Computed values

crystal, space group, case, functional, remark, result, measured
SnS2, I4/mcm, -, HSE06, -, N(E) within ~0.4 eV of EF 0.031 states/eV per atom, -
Na2TaBiO6, R3, -, PBEsol, without LO-TO splitting, highest phonon wavenumber at q = 0 (without LO–TO splitting) 802 cm⁻¹, -
SrMg2Pd, R3m, -, SevenNet-l3i5 (machine-learned potential), -, "elastic stiffness c44 12.86 GPa; Poisson's ratio νH in the Hill approximation 0.309; speed of sound (longitudinal, polycrystalline) 3.791 km s⁻¹; aggregate shear-wave velocity VS 1.993 km s⁻¹; Debye characteristic temperature from elastic data 220.2 K", -
monoclinic ordered Al1.5In0.5SiS, C2, -, r2SCAN, -, D_calc 2.862 g cm⁻³; mean NN distance 2.424 Å; lattice parameter a 12.76 Å; lattice parameter b 5.597 Å; c 5.699 Å; lattice parameter β (conventional cell) 115.7 deg, -
rhombohedral KSbF6, R-3, -, PBEsol, doubtful: two programs disagree under PBEsol, cell volume per atom 16 Å3/atom, -
trigonal BaLaPd2P2, P-3m1, at 3 GPa, HSEsol+SOC, -, cell volume per atom 21 Å3/atom, -
cubic perovskite CsMgCl3, Pm-3m, at 1 GPa, TASK, -, theoretical energy gap 7.1 eV, CsMgCl3 (P63/mmc) at ambient pressure: band gap = 8.5 eV
tetragonal WCo3Al2, P4/mmm, -, PBEsol+DMFT, -, theoretical energy gap 0.0 eV, -
trigonal Ta2TiCo9, P-3m1, "+3% biaxial strain in the (0001) plane, other dimensions held", PET-MAD-S 1.6 (machine-learned potential), -, lowest zone-centre optic mode frequency (negative when imaginary) 100.4 cm⁻¹, -
half-Heusler TaRhSn, -, -, PBEsol, -, theoretical energy gap 1.1 eV, -
cubic Mg4P6N12S, I-43m, -, HSE06, -, theoretical minimum direct energy gap 6.452 eV, -
trigonal Li3HfZr2Se6, P-31m, -, HSE06, -, "speed of sound (longitudinal, polycrystalline) 4.268 km s⁻¹; aggregate shear-wave velocity VS 2.551 km s⁻¹; Debye characteristic temperature from elastic data 310.6 K", -
tetragonal Cs2CaH2F2, I4/mmm, at 2 GPa, BEEF-vdW, without LO-TO splitting, highest phonon wavenumber at q = 0 (without LO–TO splitting) 960 cm⁻¹, -
trigonal ordered Hf0.25Zr0.25Ti0.5S2, P3m1, -2% uniaxial strain along [11-20], MGGAC, -, theoretical minimum direct energy gap 0.870 eV, -
Nb2VAu, P4/mmm, -, r2SCAN, -, product of resistivity and electron mean free path in the ab plane 9.489 10⁻¹⁶ Ω m²; out-of-plane (c-axis) ρλ product 8.427 10⁻¹⁶ Ω m², -
NiAuIn, Imma, "+3% uniaxial strain along [010], other dimensions held", BLYP, -, theoretical energy gap 0.0 eV, -
tetragonal AgMg2InO4, I-42m, -, r2SCAN, -, lowest zone-centre optic mode frequency (negative when imaginary) 72.97 cm⁻¹, -
trigonal SrIrRhO6, P312, -, MACE-MPA-0 (machine-learned potential), -, lowest zone-centre optic mode frequency (negative when imaginary) 93.54 cm⁻¹, -
RbHgBiBr3Cl3, P1, -, MACE-MPA-0 (machine-learned potential), -, aggregate shear-wave velocity VS 0.937 km s⁻¹; Debye characteristic temperature from elastic data 91.20 K, -
Y3GaO6, Cmc21, at 12 GPa, PBEsol, -, theoretical minimum direct energy gap 4.119 eV, "Y3GaO6 (Cmc21) at ambient pressure: band gap = 5.49 eV (powder, UV-visible absorption)"
monoclinic ordered AgIn0.5Ga0.5SeTe, C2, -, PBEsol, without LO-TO splitting, highest phonon wavenumber at q = 0 (without LO–TO splitting) 219 cm⁻¹, -
V3Cu2, I4/mmm, at 9 GPa, r²SCAN+D3(BJ), -, cell volume per atom 12 Å3/atom, -
rhombohedral FrYSe2, R-3m, -, HISS, -, electron effective mass m* 0.43 mₑ, -
hexagonal BCl3, P63/m, at 3 GPa, vdW-DF3-opt2, -, lowest zone-centre optic mode frequency (negative when imaginary) 70.96 cm⁻¹, -
monoclinic SrPb3O4, Pm, -, LDA, doubtful: it includes the strain energy of another functional's geometry, mixing energy relative to PbO and SrO in the Pbcm structure 16.54 meV atom⁻¹, -
rhombohedral Ti2SiC, R3m, -, HSE12s, -, cell volume per atom 13 Å3/atom, -
orthorhombic AgTlSe, Pnma, -0.8% biaxial strain in the (010) plane, PBEsol, -, total energy per atom referenced to zero strain 0.485 meV atom⁻¹; average in-plane stress (σxx + σyy)/2 (tensile > 0) -0.420 GPa, -
orthorhombic BeZn4SeTe4, Imm2, +0.5% biaxial strain in the (100) plane, PBEsol, -, static dielectric constant 11, -
Cs4RbCuO2S, P4/mmm, -, r2SCAN, -, electron effective mass m* 0.59 mₑ, -
tau-MnAl, P4/mmm, +1% uniaxial strain along [100], BEEF-vdW, -, lowest zone-centre optic mode frequency (negative when imaginary) 283.9 cm⁻¹, -
AgMnO2, C2/m, -2% biaxial strain in the (100) plane, r2SCAN, not the ground state, cell volume per atom 12 Å3/atom, -
rhombohedral NbAgCo3Ni, R3m, +1.5% biaxial strain in the (0001) plane, HSE06, "doubtful: the cells may be in different spin or electronic states, so their differences needn't come from the stated change", cell volume per atom 13 Å3/atom, -